1. La₂O₄ (space group No. 12): DFT-r2SCAN (remark: without LO-TO splitting) maximum zone-center phonon frequency (no LO-TO splitting) 906 cm-1
2. AlBa₂SbSe₅ (space group No. 36): r2SCAN+rVV10 (remark: without LO-TO splitting) maximum zone-center phonon frequency (no LO-TO splitting) 392 cm-1
3. Gd₂Te₄O₁₁ (space group No. 15): DFT-r2SCAN (remark: without LO-TO splitting) maximum zone-center phonon frequency (no LO-TO splitting) 787 cm-1
4. tin dibromide (SnBr₂) (space group No. 176): r2SCAN+rVV10 (remark: without LO-TO splitting) maximum zone-center phonon frequency (no LO-TO splitting) 182 cm-1
5. La2SiO4Te (space group Pbcm): DFT-r2SCAN (remark: without LO-TO splitting) maximum zone-center phonon frequency (no LO-TO splitting) 931 cm-1
6. Y2WO6 (space group P2/c): DFT-r2SCAN (remark: without LO-TO splitting) maximum zone-center phonon frequency (no LO-TO splitting) 836 cm-1
7. SnAuF₆ (space group No. 2): r2SCAN+rVV10 (remark: without LO-TO splitting) maximum zone-center phonon frequency (no LO-TO splitting) 616 cm-1
8. orthorhombic palladium disulfide (space group No. 61): r2SCAN+rVV10 (remark: without LO-TO splitting) maximum zone-center phonon frequency (no LO-TO splitting) 476 cm-1 [experimental value: PdS2 (Pbca): highest zone-centre phonon = 482 cm⁻¹ (film, 10 nm, polarized Raman)]